Calculated properties

An ultrathin sheet of VTe2 (vanadium ditelluride) was studied in PW91, where its magnetic moment equals 0.00 Bohr magnetons per atom.

Ag5NiSn2 (No. 6) (+3.6% isotropic strain within the (100) plane) was studied in PBEsol, where its longest Ni–X distance (X = first-shell neighbor) equals 3.342 Å and its lattice strain perpendicular to the (100) planes equals -3.640 %.

GeSi2O6 (No. 5) ((100) biaxial strain, ε∥ = +1.5%, ε⊥ = 0) was studied in LDA, where its CBM effective mass equals 0.56 m0.

CoSn (No. 221) was studied in LDA, where its bulk elastic modulus equals 155 GPa.

Within rVV10, Sn4SiC3 (Pmm2) (at 2 GPa) is found to have a longest Sn–X distance (X = first-shell neighbor) of 3.006 Å and a relative change in volume ΔV/V0 of -3.236 %.

rock-salt NaF (Fm-3m) (+2% biaxial strain in the (001) plane) was studied in GW (G0W0@PBE), where its calculated smallest direct gap equals 10.66 eV. Experimentally, unstrained NaF (Fm-3m) has a band gap of 12.0 eV (298 K, approximate value).

Within rev-vdW-DF2, HfSnS2Se2 (P3m1) (+2% biaxial strain in the (0001) plane) is found to have an energy difference ΔE with respect to the unstrained lattice of 7.859 meV per atom and a mean in-plane normal stress in the tension-positive convention of 2.580 GPa.

AgAu3O2 (No. 166) (+1.5% isotropic strain within the (0001) plane) was studied in PBEsol, where its min. optical phonon freq. at Γ (imag. as negative) equals 53.94 cm⁻¹.

Within PBEsol, TiNb3Li4 (No. 229) (-1% isotropic strain within the (111) plane) is found to have a min. optical phonon freq. at Γ (imag. as negative) of 57.16 cm⁻¹.

Within PBE, ordered In0.5Ga0.5Bi (No. 156) is found to have an E_f of 0.04 eV atom⁻¹.

wurtzite mercuric sulfide (-2.4% strain applied along the [11-20] axis) was studied in Stillinger-Weber (force field), where its cell volume per atom equals 24.9 Å^3/atom. In the lab, unstrained HgS (F-43m) shows a volume of 25.05 Å³/atom (diffraction).

Within WC, Cu2PbO2 (No. 15) is found to have an E_f of -0.68 eV atom⁻¹.

Within PET-OMAD-S (machine-learned potential), ScInGaN3 (No. 156) (-1.6% isotropic strain within the (10-10) plane) is found to have a cell volume per atom of 10.8 Å^3/atom.

Within PET-MAD-S 1.6 (machine-learned potential), Pb4S2SeTe (P2/m) (-0.5% biaxial strain in the (001) plane) is found to have a cell volume per atom of 29.4 Å^3/atom.

Within GW (G0W0@PBE), ordered Hf0.5Zr0.5O2 (No. 65) is found to have a calculated smallest direct gap of 5.317 eV.

ordered Sr0.5Ca0.5HfO3 (No. 121) was studied in LDA (remark: doubtful), where its hole effective mass (harmonic mean over directions) equals 0.825 m0.

Sr2Pd2Mg (No. 15) was studied in PBEsol, where its cell volume per atom equals 24.9 Å^3/atom.

LuOBiS2 (P4/nmm) (on the lattice of LaOBiS2) was studied in r2SCAN+D3(BJ), where its hole effective mass (harmonic mean over directions) equals 0.223 m0.

Zn2Si2C3 (No. 160) was studied in optB88-vdW, where its E_f equals 0.47 eV atom⁻¹.

Within PBE, NbCoAl2 (No. 119) is found to have a cell volume per atom of 14.5 Å^3/atom.

PtGe2 (Pnnm) (+4.5% shear strain between [010] and [100]) was studied in PBEsol, where its electronic DOS in a window of about ±0.2 eV centered on the Fermi energy equals 0.366 states/eV per atom.

GaB2As2P (No. 38) was studied in LDA (remark: doubtful: it includes the strain energy of another functional's geometry), where its E_f equals 0.39 eV atom⁻¹.

Within MACE-MPA-0 (machine-learned potential), CaZrSi2 (No. 38) (remark: without LO-TO splitting) is found to have a highest Γ-point phonon frequency of 338 cm⁻¹.

Mg3CoSi2O8 (No. 26) was studied in PBEsol, where its cell volume per atom equals 10.3 Å^3/atom.

Sb2IrCoO6 (No. 99) was studied in LDA, where its cell volume per atom equals 11.4 Å^3/atom.

Within PBE, LaIn3 (No. 221) is found to have an electronic DOS in a window of about ±0.2 eV centered on the Fermi energy of 0.517 states/eV per atom, a Voigt–Reuss–Hill shear modulus of 25.33 GPa, a VRH Young's modulus of 64.35 GPa, a C11 of 77.39 GPa, a C12 of 31.35 GPa and a C44 of 27.00 GPa.

Within PBE, Cd2HgS3 (No. 119) is found to have a min. optical phonon freq. at Γ (imag. as negative) of 30.56 cm⁻¹.

SiC (R-3m) was studied in r2SCAN+rVV10, where its electronic DOS in a window of about ±0.2 eV centered on the Fermi energy equals 0.127 states/eV per atom.

Within r2SCAN, LiBiHf2O6 (No. 123) is found to have a calculated band gap of 2.45 eV.

Within LDA, zinc-blende CdTe (F-43m) is found to have a calculated smallest direct gap of 0.615 eV. In the lab, it shows a band gap of 1.4 eV (298 K, direct).

Within PET-OMat-S (machine-learned potential), NbBGe2 (No. 156) (remark: without LO-TO splitting) is found to have a highest Γ-point phonon frequency of 454 cm⁻¹.

Within vdW-DF-C09, K2SnBr6 (P21/c) (-1.5% biaxial strain in the (001) plane) is found to have a CBM effective mass of 0.60 m0.